DFT results

| Formula | Symmetry | Case | Method | Remark | Ionization potential [eV] | measured |
|---|---|---|---|---|---|---|
| ordered InTe₀.₅Se₀.₅ | #160 | 2D sheet, 1 monolayer | PBE+D3 | doubtful | 4.95 | - |
| CuAgCs₂O₂ | #12 | (010) surface, 11.8 Å thick film | revPBE | - | 2.03 | - |
| BiSbSe₃ | #160 | 2D sheet, 1 monolayer | LDA | - | 5.66 | - |
| WSSe | #164 | 2D sheet, 3 ML | PBEsol | doubtful | 5.08 | - |
| MgZnO2 | P3m1 | (11-20) surface, 6.6 Å film | PBE | - | 5.80 | - |
| ordered PbSe₀.₅Te₀.₅ | #166 | (11-20) surface, 9.0 Å thick film | r2SCAN | - | 4.99 | - |
| MoW₂S₃Se₃ | - | 2D sheet | PBE | doubtful | 5.28 | - |
| WSeTe | - | 2D sheet | PBE | doubtful | 5.28 | - |
| InSc₂N₃ | - | film with its surfaces parallel to the (001) planes, slab thickness ca. 10 Å, Miller indices {110} in the underlying cubic lattice, Y substitution at the outermost Sc positions | HSE06 | - | 3.26 | - |
| ordered In₀.₅Ga₀.₂₅Al₀.₂₅As₀.₇₅P₀.₂₅ | #8 | (010) surface, 10.3 Å thick film | PBE0@PBE | - | 5.83 | - |
| magnesium metasilicate | #12 | (001) surface, 11.1 Å thick film | HSE06@PBE | - | 7.44 | - |
| Sn₂HfS₆ | - | 2D sheet | PBEsol | - | 6.79 | - |
| ordered InSe₀.₅S₀.₅ | - | 2D sheet | PBEsol | doubtful | 6.11 | - |
| CrBr3 | R-3 | sheet, 2 layers | SCAN | - | 7.05 | - |
| HfSSe | - | 2D sheet | HSE06@PBE | - | 6.29 | - |
| Mg3P2 | P-3m1 | (11-20) surface, 12.4 Å film | LAK | - | 4.55 | - |
| chalcopyrite CdSnAs2 | I-42d | (110) surface, 8.6 Å film | PBEsol+D3(BJ) | - | 4.97 | - |
| wurtzite InSb | P63mc | (10-10) surface, 7.9 Å film | LDA | - | 4.75 | InSb (F-43m): ionisation energy = 4.9 eV |
| matlockite-type BaFI | #129 | (100) surface, 13.8 Å thick film | HSE06@PBE | - | 5.81 | - |
| Sn₂CdBeP₄ | #82 | (100) surface, 14.2 Å thick film | r²SCAN+rVV10 | - | 4.90 | - |
| In₃PAsSb | #156 | (11-20) surface, 8.7 Å thick film | PBEsol | - | 4.87 | - |
| hexagonal cadmium sulfide | - | (10-10) surface, 10.7 Å thick film | PBEsol | - | 5.92 | CdS (P63mc): ionisation energy = 7.26 eV (photoemission) |
| Bi2SSeTe | R3m | sheet, 2 layers | PBEsol+D3(BJ) | doubtful | 5.23 | - |
| BiSb₃Se₂Te₄ | - | 2D sheet | PBEsol | - | 5.07 | - |
| cobalt chloride | - | 2D sheet | PBE | - | 6.17 | - |
| beta-MgCl2 | P-3m1 | sheet, 2 layers | LDA | - | 8.32 | - |
| AlInCdO₄ | #160 | (11-20) surface, 8.3 Å thick film | PBE+D3 | - | 5.79 | - |
| θ-alumina | - | (001) surface, 11.0 Å thick film | HSE06@PBE | - | 7.92 | - |
| InAs | - | (110) film, about 13 Å thick, with Sb for the outermost As | r²SCAN+D3(BJ)-ATM | - | 4.75 | - |
| ordered MgS₀.₈Se₀.₂ | #160 | (11-20) surface, 6.0 Å thick film | r2SCAN | - | 6.22 | - |
| titanium ditelluride | #160 | 2D sheet, 1 monolayer | LDA | - | 5.48 | - |
| SnS | Pnma | (010) surface, 8.0 Å film | revTPSS | - | 5.13 | SnS (Pnma): ionisation energy = 4.71 eV (single crystal, 300 K, XPS) |